Relaxed structures from a DFT study of Se on O's site in Al2O3 (R-3c); Se relaxed off the site, like an interstitial beside a vacancy

They can include metastable forms, forms that only their symmetry keeps from distorting, and reference structures, such as a clean host or a free molecule. Many lattices were held, and may come from another functional.

A supercell with the defect (32 Al, 47 O and 1 Se atoms, charge +4), relaxed in r2SCAN:
80
Lattice="-4.7539 -8.2341 0 -9.5079 0 0 -4.7539 -2.7447 -8.6536" pbc="T T T"
Al -14.252 -8.229 -8.402
Al -9.482 -8.17 -8.381
Al -11.861 -4.179 -8.392
Al -7.2 -4.1 -8.38
Al -4.75 -2.735 -8.251
O -13.352 -9.607 -7.571
O -8.567 -9.578 -7.626
O -15.911 -8.306 -7.603
O -11.154 -8.32 -7.635
O -13.531 -6.743 -7.58
O -6.238 -5.484 -7.647
O -13.531 -4.245 -7.633
O -11.197 -2.648 -7.568
O -6.418 -2.62 -7.624
O -8.779 -6.729 -7.539
O -10.961 -5.501 -7.54
O -8.804 -4.223 -7.539
Al -11.883 -6.88 -6.731
Al -7.12 -6.815 -6.733
Al -9.53 -2.736 -6.723
Al -16.609 -9.497 -6.389
Al -11.9 -9.629 -6.308
Al -14.25 -5.498 -6.328
Al -9.511 -5.493 -6.16
O -10.267 -9.567 -5.46
O -5.586 -4.076 -5.506
O -15.047 -9.732 -5.443
O -7.878 -8.168 -5.406
O -12.605 -8.125 -5.44
O -10.45 -6.859 -5.377
O -15.193 -6.842 -5.449
O -7.851 -5.603 -5.388
O -12.635 -5.549 -5.405
O -10.268 -4.005 -5.383
O -8.055 -2.741 -5.411
Se -4.508 -2.742 -5.131
Al -14.278 -8.233 -4.693
Al -9.498 -8.17 -4.501
Al -7.169 -4.105 -4.518
Al -11.769 -4.297 -4.418
Al -11.886 -6.931 -4.085
Al -7.122 -6.841 -4.093
Al -9.525 -2.745 -4.104
O -6.208 -8.228 -3.287
O -13.535 -6.994 -3.282
O -11.204 -2.851 -3.269
O -8.797 -1.267 -3.288
O -10.984 -8.25 -3.188
O -8.768 -6.96 -3.236
O -11.137 -5.455 -3.194
O -6.388 -5.389 -3.204
O -3.764 -4.219 -3.155
O -8.607 -4.114 -3.245
O -6.455 -2.869 -3.179
O -4.002 -1.182 -3.149
Al -4.735 -2.765 -2.668
Al -4.737 -5.573 -2.402
Al -9.485 -5.496 -2.401
Al -7.197 -1.382 -2.415
Al -2.34 -1.312 -2.403
Al -14.266 -8.246 -2.144
Al -9.492 -8.183 -1.888
Al -11.858 -4.174 -1.857
Al -7.183 -4.13 -1.908
O -5.434 -4.138 -1.162
O -3.216 -2.645 -1.168
O -7.849 -8.352 -1.061
O -10.225 -6.752 -1.058
O -12.826 -5.502 -1.06
O -8.061 -5.487 -1.082
O -10.228 -4.233 -1.096
O -7.861 -2.625 -1.08
O -5.632 -1.444 -1.133
O -12.73 -8.337 -1.01
O -5.436 -6.86 -1.012
O -10.373 -1.293 -1.034
Al -11.851 -6.831 -0.281
Al -7.182 -6.84 -0.25
Al -9.501 -2.795 -0.265
Al -4.764 -2.738 -0.059

A supercell with the defect (64 Al, 95 O and 1 Se atoms, charge +4), relaxed in r2SCAN:
160
Lattice="9.5079 -5.4894 -4.3268 0 10.9788 -4.3268 9.5079 5.4894 4.3268" pbc="T T T"
Al 9.511 5.495 -8.22
Al 11.945 6.978 -6.389
Al 9.513 2.712 -6.324
Al 7.108 6.857 -6.305
O 8.69 4.156 -5.501
O 8.757 6.898 -5.462
O 11.149 0.131 -5.41
O 8.59 1.381 -5.424
O 6.405 2.636 -5.406
O 11.139 2.691 -5.402
O 13.519 4.216 -5.4
O 6.235 5.495 -5.407
O 13.493 6.746 -5.423
O 4.035 6.751 -5.409
O 6.408 8.343 -5.419
O 11.139 8.288 -5.403
O 13.328 9.588 -5.413
Se 9.763 5.491 -5.13
Al 9.49 0.016 -4.577
Al 4.769 8.23 -4.581
Al 14.251 8.225 -4.568
Al 7.089 4.117 -4.523
Al 9.504 8.317 -4.506
Al 12.029 3.93 -4.421
Al 9.488 -2.664 -4.076
Al 11.878 1.304 -4.077
Al 7.12 1.373 -4.091
Al 4.749 5.501 -4.089
Al 14.272 5.49 -4.092
Al 2.437 9.572 -4.073
Al 7.12 9.621 -4.087
Al 11.903 9.607 -4.074
Al 16.582 9.564 -4.072
O 10.447 -4.062 -3.303
O 7.838 -2.851 -3.272
O 5.462 1.26 -3.252
O 12.566 5.357 -3.305
O 0.744 6.972 -3.255
O 14.98 6.969 -3.25
O 17.565 8.212 -3.279
O 0.762 9.475 -3.292
O 17.337 11.078 -3.292
O 10.238 -1.248 -3.24
O 8.048 0.003 -3.249
O 12.809 -0.011 -3.24
O 10.238 1.234 -3.242
O 14.985 1.249 -3.233
O 12.642 2.773 -3.188
O 3.112 2.873 -3.234
O 7.852 2.863 -3.241
O 10.493 3.993 -3.156
O 5.661 4.122 -3.238
O 15.18 4.104 -3.248
O 3.112 5.387 -3.242
O 7.797 5.392 -3.189
O 5.47 6.983 -3.245
O 10.288 7.057 -3.159
O 3.308 8.225 -3.24
O 12.82 8.24 -3.243
O 8.06 8.256 -3.229
O 5.471 9.499 -3.245
O 10.249 9.52 -3.233
O 14.977 9.488 -3.241
O 3.067 11.099 -3.207
O 7.855 11.109 -3.244
O 12.619 11.08 -3.238
O 10.441 12.335 -3.227
Al 9.526 5.474 -2.68
Al 7.117 -1.369 -2.406
Al 11.879 -1.337 -2.398
Al 9.484 2.648 -2.399
Al 4.746 2.745 -2.409
Al 14.298 2.719 -2.38
Al 2.393 6.859 -2.407
Al 7.08 6.912 -2.413
Al 11.957 6.894 -2.399
Al 16.636 6.853 -2.409
Al 4.758 10.982 -2.406
Al 9.504 10.995 -2.398
Al 14.258 10.971 -2.395
Al 4.759 0.006 -1.927
Al 9.499 -0.016 -1.919
Al 14.247 -0.01 -1.918
Al 2.391 4.145 -1.93
Al 7.059 4.124 -1.909
Al 16.632 4.125 -1.925
Al 4.751 8.231 -1.932
Al 14.276 8.243 -1.915
Al 9.549 8.303 -1.889
Al 7.126 12.345 -1.926
Al 11.897 12.33 -1.917
Al 11.905 4.021 -1.847
O 8.816 4.125 -1.205
O 11.038 5.558 -1.204
O 8.673 6.783 -1.187
O 8.58 -1.358 -1.074
O 3.806 -1.345 -1.075
O 6.395 -0.108 -1.081
O 11.152 -0.136 -1.074
O 15.909 -0.131 -1.104
O 4.023 1.482 -1.089
O 8.772 1.503 -1.073
O 13.543 1.471 -1.065
O 6.21 2.744 -1.075
O 15.719 2.746 -1.09
O 1.44 2.77 -1.119
O 4.03 4.011 -1.085
O 13.534 4.005 -1.073
O 18.282 3.983 -1.089
O 6.396 5.619 -1.054
O 15.908 5.601 -1.084
O 13.32 6.833 -1.088
O 3.818 6.874 -1.069
O 6.422 8.117 -1.078
O 8.777 9.724 -1.067
O 13.545 9.72 -1.074
O 6.193 10.981 -1.082
O 10.962 10.981 -1.074
O 8.776 12.238 -1.094
O 6.42 13.842 -1.087
O 11.173 13.841 -1.106
O 1.523 -0.07 -0.977
O 18.322 1.357 -0.975
O 10.953 2.704 -1.026
O 11.181 8.125 -1.04
O 8.683 15.186 -0.98
Al 2.397 1.447 -0.301
Al 16.57 1.37 -0.255
Al 9.539 13.663 -0.268
Al 11.902 1.335 -0.221
Al 7.12 1.367 -0.238
Al 4.742 5.492 -0.236
Al 14.271 5.483 -0.236
Al 7.128 9.614 -0.237
Al 11.9 9.632 -0.235
Al 9.504 5.489 -0.144
Al 4.771 2.762 0.227
Al 7.083 6.859 0.25
Al 9.509 10.97 0.242
Al 9.538 2.691 0.267
Al 14.253 2.741 0.254
Al 11.911 6.916 0.262
O 3.106 2.677 1.041
O 5.671 1.387 1.086
O 15.176 1.361 1.074
O 12.621 2.616 1.083
O 7.884 2.681 1.082
O 5.47 4.23 1.076
O 10.239 4.228 1.075
O 14.966 4.232 1.087
O 8.052 5.486 1.074
O 12.745 5.49 1.082
O 10.235 6.753 1.075
O 7.883 8.299 1.082
O 10.44 9.626 1.077
O 7.859 10.851 1.082
Al 7.08 4.119 1.91
Al 11.909 4.068 1.909
Al 9.535 8.285 1.902
Al 9.505 5.491 2.27

A supercell with the defect (32 Al, 47 O and 1 Se atoms, charge +4), relaxed in HSE06:
80
Lattice="-4.7509 -8.2288 0 -9.5018 0 0 -4.7509 -2.7429 -8.6486" pbc="T T T"
Al -14.239 -8.223 -8.395
Al -9.473 -8.164 -8.373
Al -11.851 -4.176 -8.384
Al -7.192 -4.096 -8.373
Al -4.743 -2.732 -8.243
O -13.34 -9.601 -7.564
O -8.557 -9.571 -7.619
O -15.898 -8.299 -7.599
O -11.143 -8.315 -7.628
O -13.52 -6.737 -7.573
O -6.231 -5.479 -7.641
O -13.52 -4.241 -7.627
O -11.188 -2.645 -7.559
O -6.41 -2.618 -7.619
O -8.77 -6.724 -7.532
O -10.951 -5.496 -7.533
O -8.795 -4.22 -7.532
Al -11.873 -6.875 -6.726
Al -7.113 -6.809 -6.728
Al -9.521 -2.735 -6.718
Al -16.592 -9.488 -6.386
Al -11.891 -9.621 -6.303
Al -14.238 -5.493 -6.321
Al -9.503 -5.49 -6.151
O -10.257 -9.569 -5.452
O -5.578 -4.067 -5.499
O -15.034 -9.726 -5.439
O -7.871 -8.166 -5.402
O -12.594 -8.119 -5.435
O -10.441 -6.855 -5.371
O -15.181 -6.837 -5.445
O -7.844 -5.6 -5.382
O -12.625 -5.542 -5.4
O -10.258 -4.003 -5.377
O -8.047 -2.739 -5.406
Se -4.509 -2.74 -5.13
Al -14.267 -8.228 -4.691
Al -9.49 -8.166 -4.498
Al -7.162 -4.104 -4.514
Al -11.755 -4.297 -4.411
Al -11.876 -6.928 -4.079
Al -7.115 -6.837 -4.087
Al -9.515 -2.743 -4.098
O -6.2 -8.223 -3.284
O -13.524 -6.99 -3.279
O -11.194 -2.85 -3.267
O -8.788 -1.266 -3.285
O -10.974 -8.246 -3.184
O -8.759 -6.958 -3.233
O -11.127 -5.453 -3.189
O -6.381 -5.386 -3.201
O -3.758 -4.215 -3.152
O -8.597 -4.112 -3.242
O -6.445 -2.868 -3.174
O -3.997 -1.184 -3.145
Al -4.727 -2.764 -2.661
Al -4.73 -5.569 -2.401
Al -9.476 -5.494 -2.398
Al -7.189 -1.383 -2.413
Al -2.336 -1.312 -2.402
Al -14.254 -8.241 -2.141
Al -9.483 -8.179 -1.883
Al -11.849 -4.171 -1.852
Al -7.174 -4.126 -1.904
O -5.427 -4.135 -1.16
O -3.211 -2.644 -1.166
O -7.84 -8.348 -1.058
O -10.215 -6.749 -1.055
O -12.816 -5.499 -1.058
O -8.053 -5.484 -1.079
O -10.219 -4.23 -1.094
O -7.852 -2.623 -1.078
O -5.626 -1.443 -1.13
O -12.719 -8.331 -1.007
O -5.429 -6.856 -1.01
O -10.364 -1.293 -1.032
Al -11.841 -6.827 -0.282
Al -9.491 -2.792 -0.265
Al -7.174 -6.836 -0.25
Al -4.758 -2.736 -0.056

A supercell with the defect (32 Al, 47 O and 1 Se atoms, charge +4), relaxed in PBEsol:
80
Lattice="-4.7727 -8.2666 0 -9.5455 0 0 -4.7727 -2.7555 -8.6721" pbc="T T T"
Al -14.307 -8.262 -8.415
Al -9.517 -8.207 -8.393
Al -11.907 -4.196 -8.404
Al -7.225 -4.118 -8.395
Al -4.769 -2.748 -8.252
O -11.197 -8.353 -7.655
O -6.258 -5.508 -7.665
O -13.4 -9.646 -7.586
O -8.595 -9.62 -7.632
O -15.974 -8.345 -7.617
O -13.583 -6.768 -7.595
O -11 -5.521 -7.551
O -13.58 -4.261 -7.636
O -8.834 -4.242 -7.55
O -11.236 -2.66 -7.586
O -6.447 -2.63 -7.635
O -8.811 -6.758 -7.549
Al -11.928 -6.908 -6.747
Al -7.143 -6.848 -6.747
Al -9.563 -2.747 -6.739
Al -16.677 -9.546 -6.389
Al -11.941 -9.668 -6.317
Al -14.302 -5.518 -6.335
Al -9.543 -5.515 -6.163
O -15.101 -9.774 -5.451
O -10.288 -9.599 -5.495
O -15.249 -6.867 -5.458
O -5.608 -4.087 -5.527
O -12.648 -8.157 -5.45
O -7.901 -8.195 -5.416
O -10.49 -6.886 -5.388
O -12.68 -5.579 -5.417
O -7.875 -5.626 -5.398
O -10.302 -4.017 -5.396
O -8.085 -2.751 -5.42
Se -4.527 -2.755 -5.093
Al -14.33 -8.266 -4.705
Al -9.532 -8.204 -4.519
Al -7.192 -4.121 -4.529
Al -11.816 -4.305 -4.441
Al -11.929 -6.955 -4.09
Al -7.147 -6.868 -4.097
Al -9.558 -2.755 -4.108
O -6.227 -8.259 -3.294
O -13.586 -7.021 -3.29
O -8.638 -4.131 -3.251
O -11.243 -2.863 -3.272
O -8.831 -1.268 -3.295
O -11.02 -8.284 -3.194
O -8.8 -6.99 -3.243
O -11.183 -5.471 -3.201
O -6.412 -5.408 -3.208
O -3.779 -4.225 -3.172
O -6.486 -2.881 -3.186
O -4.011 -1.191 -3.168
Al -4.764 -2.77 -2.637
Al -4.753 -5.592 -2.412
Al -9.522 -5.518 -2.41
Al -7.225 -1.385 -2.423
Al -2.345 -1.318 -2.412
Al -14.319 -8.276 -2.142
Al -9.526 -8.213 -1.892
Al -11.901 -4.189 -1.862
Al -7.213 -4.145 -1.908
O -5.451 -4.15 -1.166
O -3.227 -2.656 -1.169
O -7.876 -8.39 -1.066
O -10.262 -6.778 -1.061
O -12.878 -5.522 -1.064
O -8.094 -5.51 -1.084
O -10.264 -4.253 -1.097
O -7.888 -2.632 -1.077
O -5.644 -1.458 -1.143
O -12.772 -8.373 -1.011
O -5.453 -6.886 -1.01
O -10.412 -1.298 -1.031
Al -11.894 -6.858 -0.282
Al -7.209 -6.869 -0.254
Al -9.536 -2.807 -0.265
Al -4.778 -2.751 -0.049
